* monoclinic manganese bismuth selenide [C2/m]: HSE calculated band gap 1.53 eV
* tetragonal Ag<sub>2</sub>KSbS<sub>4</sub> [I-42m]: HSE calculated band gap 1.41 eV
* monoclinic Al<sub>7</sub>BN<sub>8</sub> [Cm]: an optimally tuned hybrid calculated band gap 5.85 eV
* triclinic Ce<sub>11</sub>O<sub>20</sub> [P-1]: HSE calculated band gap 0.08 eV
* monoclinic HgAg<sub>2</sub>GeTe<sub>2</sub>Se<sub>2</sub> [C2]: HSE calculated band gap 0.58 eV
* monoclinic In<sub>2</sub>Ag<sub>2</sub>SeS<sub>3</sub> [C2]: HSE calculated band gap 1.35 eV
* Ba3NiO4 [R-3c]: r²SCAN calculated band gap 1.16 eV
* tetragonal AlCuGeTe<sub>4</sub> [I-4]: HSE calculated band gap 0.86 eV
* orthorhombic cadmium orthosilicate [Imma]: HSE calculated band gap 2.81 eV
* cinnabar-type mercury(II) selenide: HSE calculated band gap 1.42 eV [measured: HgSe (F-43m): band gap = 0.0 eV (zero-gap material)]
* wurtzite GaSb [P63mc]: HSE calculated band gap 0.71 eV [measured: GaSb (P63mc): band gap = 0.84 eV (nanostructure, monochromated valence EELS onset)]
* Ba2ThO4 [Pbam]: HSE calculated band gap 4.54 eV
* NaNb2O4(AsO4) [P21/c]: HSE calculated band gap 4.45 eV
* orthorhombic SnAlAgS<sub>4</sub> [Imma]: r2SCANh calculated band gap 1.47 eV
* Sc3CoSi3 [C2/m]: r²SCAN calculated band gap 0.00 eV
* monoclinic Be<sub>2</sub>ZnTe<sub>3</sub> [Cc]: r2SCANh calculated band gap 2.88 eV
* monoclinic CoCaSrN<sub>2</sub> [C2/m]: HSE calculated band gap 1.85 eV
* α-magnesium pyrovanadate: HSE calculated band gap 4.91 eV
* Zn2GeSe4 [I-4]: HSE calculated band gap 2.04 eV
* triclinic Nb<sub>6</sub>Sr<sub>14</sub>O<sub>29</sub> [P1]: DD-r2SCANH with spin-orbit coupling calculated band gap 6.04 eV
* tetragonal GaCuBr<sub>4</sub> [P-42c]: DD-r2SCANH with spin-orbit coupling calculated band gap 4.31 eV
* tetragonal TaTiGaO<sub>6</sub> [P4<sub>2</sub>nm]: DD-r2SCANH with spin-orbit coupling calculated band gap 3.99 eV
* skutterudite IrP3 [Im-3]: HSE calculated band gap 0.72 eV
* orthorhombic HgY<sub>3</sub>C [Imma]: r²SCAN calculated band gap 0.00 eV
* tetragonal Al<sub>2</sub>GeTe [I-42d]: HSEsol calculated band gap 1.53 eV
* Rb2Mn3O4 [C2/c]: r²SCAN calculated band gap 1.20 eV
* rooseveltite (bismuth orthoarsenate): HSE calculated band gap 4.84 eV
* trigonal MgBi<sub>4</sub>Te<sub>7</sub> [P-3m1]: HSE06+D3 calculated band gap 0.77 eV
* trigonal Mg<sub>4</sub>Sb<sub>2</sub>O<sub>9</sub> [P-3c1]: DD-r2SCANH with spin-orbit coupling calculated band gap 6.45 eV
* cubic beryllium telluride [F-43m]: HSE calculated band gap 2.70 eV [measured: band gap = 2.8 eV (zinc blende, 300 K, indirect, optical reflection)]
* monoclinic Ni<sub>3</sub>Mg<sub>2</sub>O<sub>8</sub> [C2/m]: r2SCAN+U calculated band gap 1.39 eV
* orthorhombic PtSc<sub>2</sub> [Pnma]: r²SCAN calculated band gap 0.00 eV